Calculated properties

## cubic Ga6Pd7Mg4 (space group Im-3m)
r²SCAN results
cell volume per atom: 16.1 Å^3/atom

## triclinic CuCdCl4·4H2O (space group P-1)
r2SCAN+U+rVV10 results
cell volume per atom: 12.2 Å^3/atom
experiment: volume = 12.84 Å³/atom (299 K, diffraction)

## triclinic C10H10N6 (space group P-1)
r2SCAN+rVV10 results
cell volume per atom: 9.4 Å^3/atom

## triclinic NpH4I5 (space group P1)
r2SCAN+rVV10 results
cell volume per atom: 30.9 Å^3/atom

## tetragonal RbNa3O8 (space group I4/mmm)
r²SCAN results
cell volume per atom: 14.8 Å^3/atom

## tetragonal Sn8AgSr2 (space group P4/mmm)
r²SCAN results
cell volume per atom: 28.0 Å^3/atom

## trigonal YbSiCl (space group P-3m1)
r2SCAN+rVV10 results
cell volume per atom: 22.7 Å^3/atom

## orthorhombic BaAs3F15 (space group P212121)
r²SCAN results
cell volume per atom: 15.9 Å^3/atom

## RbLiMnBr4 (space group P21/m)
r2SCAN+U+rVV10 results
cell volume per atom: 30.4 Å^3/atom

## rhombohedral TiNiCa2O6 (space group R-3)
r2SCAN+U results
cell volume per atom: 10.5 Å^3/atom

## orthorhombic In2RhLa5 (space group Pbam)
r²SCAN results
cell volume per atom: 32.2 Å^3/atom

## tetragonal PtCa5Ge2 (space group I4/mcm)
r²SCAN results
cell volume per atom: 26.5 Å^3/atom

## monoclinic GaY3OS (space group P21/m)
r²SCAN results
cell volume per atom: 22.9 Å^3/atom

## triclinic C16H38Br2N2O2 (space group P-1)
r2SCAN+rVV10 results
cell volume per atom: 8.2 Å^3/atom

## triclinic RhCoBaO6 (space group P1)
r2SCAN+U results
cell volume per atom: 14.1 Å^3/atom

## triclinic FeKRbBr4 (space group P-1)
r2SCAN+U+rVV10 results
cell volume per atom: 33.8 Å^3/atom

## orthorhombic AlK3Br6 (space group Cmc21)
r2SCAN+rVV10 results
cell volume per atom: 35.8 Å^3/atom

## monoclinic CuPt5 (space group C2/m)
r²SCAN results
cell volume per atom: 14.7 Å^3/atom

## tetragonal AcPbTlBr6 (space group P42nm)
r2SCAN+rVV10 results
cell volume per atom: 41.0 Å^3/atom

## KNaOsO4 (space group I-4)
r²SCAN results
cell volume per atom: 19.2 Å^3/atom

## monoclinic KSO2Cl (space group P21)
r²SCAN results
cell volume per atom: 23.1 Å^3/atom

## LuNiAl (space group P-62m)
r²SCAN results
cell volume per atom: 17.0 Å^3/atom

## rhombohedral PuMn4S8 (space group R-3m)
r²SCAN results
cell volume per atom: 21.5 Å^3/atom

## Y2ZrRh3 (space group P-3m1)
r²SCAN results
cell volume per atom: 19.2 Å^3/atom